Calculated properties

With an estimate of Ce³⁺'s light (PBEsol ΔSCF and a learned potential's force constants, scaled to measurement), we obtain for LiSr2Mg2AlN4 (space group P21/m) an estimated Ce³⁺ 5d→4f emission energy of 1.78 eV.
With r²SCAN, we obtain for HfWC2 (space group I41/amd) a computed band gap of 0.00 eV.
Calculations on Ti2GaAl (space group P4/mmm) (slab: large) with r²SCAN (remark: −2.41 eV on another face) yield an adsorption energy E_ads of Cl at the r2SCAN level of -1.83 eV.
With r²SCAN, we obtain for Hf6Sb2N (space group P21212) a calculated density of 11.90 g/cm^3, a decomposition energy (negative if stable) of 136 meV atom⁻¹, a crystal binding energy relative to isolated atoms of 6.01 eV/atom and a total density of states (TDOS) at E_F of 0.54 per eV per atom.
With G₀W₀@r2SCAN, we obtain for Sc3AlO6 (space group R-3) a computed electronic energy gap E_g in the G0W0 approximation of 7.26 eV.
Calculations on the (1 0 3) face of Ta4MnSi3 (space group I4/mcm) with r²SCAN yield a surface energy per unit area of 2.76 J/m^2.
With r2SCAN+D4, we obtain for Li4Ag19GaBr24 (space group P3m1) a volume per atom of 28.1 Å3/atom.
With r²SCAN, we obtain for the (1 0 2) face of Cs2KYH6 (space group P4/mmm) (remark: perhaps lowered by a distortion) a surface energy per unit area of 0.20 J/m^2.
With r²SCAN, we obtain for ZnAl2SnP4 (space group I-4) a calculated density of 3.49 g/cm^3, a decomposition energy (negative if stable) of 2 meV atom⁻¹ and a crystal binding energy relative to isolated atoms of 3.69 eV/atom.
With r2SCAN+rVV10, we obtain for CsGa3Te4 (space group Cmmm) a calculated density of 5.17 g/cm^3, a decomposition energy (negative if stable) of 59 meV atom⁻¹ and a crystal binding energy relative to isolated atoms of 3.08 eV/atom.
Calculations on ε1-copper germanide with revTPSS yield a net spin moment of 0.00 μB/atom.
With r²SCAN, we obtain for CaPd9Hg2 (space group I4/mmm) a modulus of rigidity of 38 GPa and a tensile modulus of 105 GPa.
Calculations on BaLu2Te4 (space group Pnma) with r²SCAN yield a calculated density of 6.85 g/cm^3, a decomposition energy (negative if stable) of -34 meV atom⁻¹ and a crystal binding energy relative to isolated atoms of 4.58 eV/atom.
Calculations on the (1 1 2) face of Pt4Si (space group P4/nmm) with r²SCAN yield a surface energy per unit area of 1.71 J/m^2.
Calculations on the (1 0 0) face of Co2NiGe3 (space group C2/m) with r²SCAN yield an adsorption energy E_ads of H at the r2SCAN level of -0.78 eV, an adsorption energy E_ads of Cl at the r2SCAN level of -1.25 eV and a r²SCAN adsorption energy difference ΔE_H* − ΔE_Cl* of 0.47 eV.
With r²SCAN, we obtain for LiScNiSn (space group F-43m) a modulus of rigidity of 71 GPa and a tensile modulus of 172 GPa.